| crystal | space group | case | experiment | theory | remark | result |
|---|---|---|---|---|---|---|
| Ca₂NNiPt | P4/mmm | - | - | vdW-DF | - | electronic DOS in a window of about ±0.4 eV centered on the Fermi energy 0.384 states/eV per atom |
| PdPtTi | Pnma | - | - | HISS | - | electronic DOS in a window of about ±0.4 eV centered on the Fermi energy 0.385 states/eV per atom |
| CsCuAs | C2/m | neutral Cu-on-As antisite, 36-atom cell | - | HSE06 | - | electronic DOS in a window of about ±0.4 eV centered on the Fermi energy 0.326 states/eV per atom |
| ordered Mg₀.₈Zn₀.₂Cu | P4/mmm | neutral antisite Mg on the Zn sublattice, 40 atoms/cell | - | LDA | - | electronic DOS in a window of about ±0.4 eV centered on the Fermi energy 0.272 states/eV per atom |
| CoGa₅U | P4/mmm | Ir dopant on a Co site, site fraction 1/4 | - | PBEsol | - | electronic DOS in a window of about ±0.4 eV centered on the Fermi energy 0.897 states/eV per atom |
| W3MoSi8 | P4/mmm | neutral W vacancy (site 1 of 2), 48-atom cell | - | rev-vdW-DF2 | - | electronic DOS in a window of about ±0.4 eV centered on the Fermi energy 0.172 states/eV per atom |
| ZrTi4N2 | R-3m | W substituting for Ti (site 2 of 2), 1 in 16 | - | r2SCAN+rVV10 | - | electronic DOS in a window of about ±0.4 eV centered on the Fermi energy 0.832 states/eV per atom |
| ordered Mg₀.₅Zn₀.₅Rh | P4/mmm | - | - | r2SCAN+SOC | - | electronic DOS in a window of about ±0.4 eV centered on the Fermi energy 0.748 states/eV per atom |
| GeSi₅Sn₆ | Pm | Al dopant on a Sn site (site 3 of 6), site fraction 1/12 | - | r2SCAN | - | electronic DOS in a window of about ±0.4 eV centered on the Fermi energy 0.137 states/eV per atom |
| In2BSb3 | I-4m2 | S substituting for Sb (next to 2 B), 1 in 15 | - | HISS | doubtful: a missing or small moment may come from starting with too little spin, or none | electronic DOS in a window of about ±0.4 eV centered on the Fermi energy 0.118 states/eV per atom |
| Rb2NbBr2I4 | C2/m | - | - | PBEsol | - | electronic DOS in a window of about ±0.4 eV centered on the Fermi energy 0.731 states/eV per atom |
| Fe₅Ni₄ | I4/mmm | - | - | PBEsol | - | electronic DOS in a window of about ±0.4 eV centered on the Fermi energy 1.007 states/eV per atom; spin polarization near the Fermi level -41.45 %; largest atomic spin magnetic moment 2.631 μB |
| 1T-niobium(IV) selenide | P-3m1 | Zr dopant on a Nb site, dopant: Zr, 11.1% | - | GFN1-xTB (tight binding) | doubtful: it relaxed to a cell whose proportions differ from the given one's by over 8% | electronic DOS in a window of about ±0.4 eV centered on the Fermi energy 1.010 states/eV per atom |
| CGaLu | P2₁/m | - | - | HSE06 | - | electronic DOS in a window of about ±0.4 eV centered on the Fermi energy 0.094 states/eV per atom |
| Co4N | Pm-3m | - | Co4N (Pm-3m): ordered moment = 1.43 μB (film, for Co, 300 K, XMCD) | r2SCAN | - | electronic DOS in a window of about ±0.4 eV centered on the Fermi energy 0.885 states/eV per atom; spin polarization near the Fermi level -78.89 %; largest atomic spin magnetic moment 2.087 μB |
| Al₂CuPd | P4/mmm | Pt dopant on a Cu site, site fraction 1/8 | - | PBEsol | - | electronic DOS in a window of about ±0.4 eV centered on the Fermi energy 0.220 states/eV per atom |
| Ba2CuO3 | Immm | Bi substituting for Cu, 11.1% Bi | - | HISS | doubtful: the cells may differ in a second way, such as a distortion that only some of them made, so their differences needn't come from the stated change | electronic DOS in a window of about ±0.4 eV centered on the Fermi energy 0.111 states/eV per atom |
| Ba2MgAu6Si | R-3m | - | - | r2SCAN-L | - | electronic DOS in a window of about ±0.4 eV centered on the Fermi energy 0.403 states/eV per atom |
| Fe₃IrRu₅ | Imm2 | - | - | HSE06 | - | electronic DOS in a window of about ±0.4 eV centered on the Fermi energy 0.727 states/eV per atom; spin polarization near the Fermi level -19.05 %; largest atomic spin magnetic moment 3.237 μB |
| AlB2-type yttrium diboride | - | O dopant on a B site, site fraction 1/16 | - | HSE06 | - | electronic DOS in a window of about ±0.4 eV centered on the Fermi energy 0.214 states/eV per atom |
| Ti3Al2 | R-3m | Hf substituting for Ti (next to 7 Al and 7 Ti), 1 in 21 | - | HLE17 | doubtful | electronic DOS in a window of about ±0.4 eV centered on the Fermi energy 0.767 states/eV per atom; spin polarization near the Fermi level -16.19 %; total spin moment ms of the cell 10.64 μB; largest atomic spin magnetic moment 1.253 μB |
| Al₃Cu₈Ru | P3m1 | neutral antisite Ru on the Cu sublattice (site 1 of 8), 36 atoms/cell | - | r2SCAN+SOC | - | electronic DOS in a window of about ±0.4 eV centered on the Fermi energy 0.381 states/eV per atom |
| Sc6Te5BrS6 | P-1 | far pair | - | MS0 | - | electronic DOS in a window of about ±0.4 eV centered on the Fermi energy 0.248 states/eV per atom |
| MgPd2Cu | C2/m | - | - | LDA | - | electronic DOS in a window of about ±0.4 eV centered on the Fermi energy 0.230 states/eV per atom |